DFT results

Crystal	Symmetry	Case	Method	Remark	Result	experimental value
Th3P4-type La$_{3}$Te$_{4}$	-	-	r2SCAN+rVV10	-	formation energy per atom -1.87 eV per atom	-
NaMgSb	F$\bar{4}$3m	-	a fit to the RPA's screening (on r2SCAN's bands)	-	screening parameter μ 1.05 Å⁻¹	-
Y2MgPt	Fm-3m	-	r2SCAN	-	width of the photon-energy range with indefinite permittivity 0.00 eV; metric chroma (C*) 23; L* value 59; colour coordinate a* 22; yellowness (b*) -8; smallest principal plasma frequency ħω_p 2.75 eV	-
SrNiCuSi	R3m	-	r2SCAN	-	magnetization M 0.00 μ_B/atom	-
SiSe	C2/m	-	r2SCAN+rVV10	-	magnetization M 0.00 μ_B/atom	-
YTh$_{2}$Pd$_{2}$	R$\bar{3}$	-	r2SCAN	the magnetic order is undecided	magnetization M 0.12 μ_B/atom	-
Zr$_{4}$NiSi	P4/mcc	-	r2SCAN	-	largest local moment 0.08 μ_B; saturation magnetization 0.07 T; absolute value of the spin polarization at E$_{F}$ 2 %	-
KAgBi2S4	Cmc21	-	r2SCAN	-	volumetric mass density 5.38 g/cc; formation energy with respect to competing phases 17 meV atom⁻¹; cohesive energy of the solid 3.11 eV per atom	-
Li4SrN2	I41/amd	-	r2SCAN+rVV10	-	conduction-band effective mass 0.31 m_0	-
thallium hexachlorostannate	Fm$\bar{3}$m	temperature: 600, doping: 21	a relaxation time of 10 fs in r2SCAN with spin-orbit coupling	-	doping-optimized n-type power factor at 600 K for a 10 fs scattering time 7.3 μW/(cm K²); maximum p-type power factor at 600 K (τ = 10 fs) 63.9 μW/(cm K²)	-
filled skutterudite ThFe$_{4}$P$_{12}$	-	-	r2SCAN, of the electrons alone	-	n 4.432; birefringence 0.000	-
B-vanadia	C2/c	-	r2SCAN, of the electrons alone, at long wavelengths	-	n 2.818; birefringence 0.844	V2O5 (Pmmn): refractive index 2.42
Ti$_{5}$Se$_{8}$	C2/m	-	r2SCAN+D4	-	formation energy per atom -1.37 eV per atom	-
LiWSbO$_{6}$	Pbcn	-	r2SCAN+D4	-	volumetric mass density 6.88 g/cc; formation energy with respect to competing phases 59 meV atom⁻¹	-
CsZnPS4	I-4	-	r2SCAN+rVV10	-	volumetric mass density 3.16 g/cc; formation energy with respect to competing phases 16 meV atom⁻¹	-
PdAu$_{2}$Cd	P4/mmm	-	LDA	-	magnetization M 0.00 μ_B/atom	-
ZnCoO$_{2}$	R$\bar{3}$m	-	r2SCAN+U	-	volumetric mass density 6.68 g/cc	-
Ru2VGa	P4/mmm	-	r2SCAN	-	formation energy per atom -0.53 eV per atom	-
HfMoAs$_{4}$	Cm	-	HSE06	-	calculated band gap 0.00 eV	-
A15 Mo$_{3}$Be	-	-	PBE	-	formation energy per atom 0.00 eV per atom	-
LuIrSi	Pnma	-	r2SCAN, from the optical spectrum	-	plasma frequency of the conduction electrons 2.47 eV	-
Zr$_{2}$SiSb$_{3}$	P$\bar{4}$m2	-	PBE	-	calculated band gap 0.00 eV	-
BaTiB$_{2}$O$_{6}$	Pmn2$_{1}$	-	r2SCAN, of the electrons alone, at long wavelengths	-	n 1.836; birefringence 0.006	-
CsBi$_{2}$F$_{7}$	Cmmm	-	PBEsol	-	volumetric mass density 5.81 g/cc	-
PaIO6	R-3	-	PBEsol	-	magnetization M 0.00 μ_B/atom	-
NaLiZnO$_{2}$	P3m1	-	r2SCAN	-	m*$_{DOS}$,e 0.32 m_0; effective electron mass m$_{n}$* in the direction of lowest mass 0.32 m_0; maximum directional electron effective mass 0.35 m_0; DOS effective mass m$_{d}$* for holes 5.38 m_0; m$_{h}$* along the lightest direction 2.21 m_0; hole effective mass in the heaviest direction 11.22 m_0	-
PtGeTe	Pca2$_{1}$	-	r2SCAN+rVV10	-	magnetization M 0.00 μ_B/atom	-
SrLu$_{2}$S$_{4}$	Pnma	temperature: 300	r2SCAN	-	r2SCAN-BTE phonon thermal conductivity at 300 K, maximised over all directions 4.49 W m⁻¹ K⁻¹; isotropic average of the lattice thermal conductivity tensor at 300 K without isotopic disorder (phonon Boltzmann equation, r2SCAN meta-GGA) 2.89 W m⁻¹ K⁻¹; 4ph scattering rate Γ$_{4ph}$ normalised by the total rate for heat-carrying modes at 300 K (BTE with r2SCAN force constants) 6 %; r2SCAN BTE mean free path Λ$_{50}$ at 50% thermal conductivity accumulation at 300 K 38.6 nm	-
TcRh	R$\bar{3}$m	-	phonons alone in PBEsol, at 300 K	-	electron mean free path λ (300 K) 4.1 nm	-
Li3VO4	Pmn21	-	HSE06	-	calculated band gap 5.75 eV	optical gap 3.87 eV (single crystal, UV-visible transmission edge)
Au$_{2}$GaAl$_{3}$	R3m	-	r2SCAN	-	magnetization M 0.00 μ_B/atom	-
Nb$_{3}$TeBr$_{7}$	P3m1	-	r2SCAN+rVV10	-	calculated E$_{P}$ at the smallest direct gap 0.07 eV	-